First-principles data

As measured, unstrained AgAl (R-3m) has a volume of 17.18 Å³/atom (diffraction). AgAl [P-6m2] (+2% biaxial strain in the (0001) plane) was studied in SevenNet-0 (machine-learned potential), where its average volume per atom equals 17 Å3/atom.

Measurements on CO2 (Pa-3) find a volume of 14.82 Å³/atom (150 K, diffraction). Within MACE-MPA-0 (machine-learned potential), CO2 [I-4m2] is found to have an average volume per atom of 8 Å3/atom.